Calculated properties

compound & symmetry & system & method & result & experimental value \\
\hline
zircon-type scandium arsenate & - & - & r2SCAN0 & theoretical electronic band gap 7.49 eV & - \\
thorium monosilicide & Cmcm & - & r²SCAN & B$_{0}$ 100 GPa & - \\
Ba4Bi2RhIrO10 & P-1 & - & r²SCAN & modulus of rigidity (G) 39 GPa; Young's modulus 102 GPa & - \\
TlLi$_{5}$O$_{4}$ & Pmmn & - & r²SCAN & theoretical direct gap E$_{g}$^dir 2.06 eV & - \\
Cu$_{7}$PbCa$_{8}$F$_{32}$ & Cmmm & - & HSE06 & density 4.13 g/cm3; energy above the lowest-energy combination of other phases 22 meV per atom & - \\
zinc(II) sulfide & P6$_{3}$mc & - & HSE06 & theoretical direct gap E$_{g}$^dir 3.38 eV & ZnS (sphalerite, F-43m): band gap 3.6 eV \\
Be$_{6}$KI$_{13}$ & R$\bar{3}$ & (02$\bar{2}$1) surface plane & r2SCAN+rVV10 & surface energy 0.23 J m⁻² & - \\
InSc$_{4}$Se$_{6}$ & Cmcm & - & r²SCAN & density 4.94 g/cm3; energy above the lowest-energy combination of other phases 114 meV per atom; cohesive energy 4.74 eV atom⁻¹; D(E$_{F}$) 0.28 per eV per atom & - \\
SrCdHf2O6 & R-3, rhombohedral & (0001) surface plane & the study of adsorption in HSE06 (starting from r2SCAN's structures) & ΔE_F* (HSE06) 2.37 eV & - \\
IrY$_{2}$Ge$_{6}$ & Cmce & - & r²SCAN & net magnetization 0.00 μB per atom & - \\
Bi$_{4}$Sb$_{2}$Te$_{3}$ & P$\bar{3}$m1 & - & r2SCAN+D4 & modulus of rigidity (G) 20 GPa; Young's modulus 50 GPa & - \\
SrRhAl4 & Cmcm & - & r²SCAN & ΔH$_{f}$ -0.50 eV atom⁻¹ & - \\
NbCuCa$_{2}$O$_{6}$ & P2$_{1}$/c & - & r²SCAN & modulus of rigidity (G) 89 GPa; Young's modulus 227 GPa & - \\
Ni$_{8}$Y$_{3}$Ge$_{8}$ & I4/mmm & - & r²SCAN & B$_{0}$ 136 GPa & - \\
Hf$_{2}$Y$_{3}$RbO$_{9}$ & P2$_{1}$/m & - & r2SCAN+rVV10 & net magnetization 0.00 μB per atom & - \\
ZnSr$_{2}$O$_{2}$Cl$_{2}$ & I4/mmm & - & HSE06 & theoretical direct gap E$_{g}$^dir 5.07 eV; theoretical band gap including spin-orbit coupling 3.36 eV & band gap 3.66 eV (powder, 295 K, diffuse reflectance) \\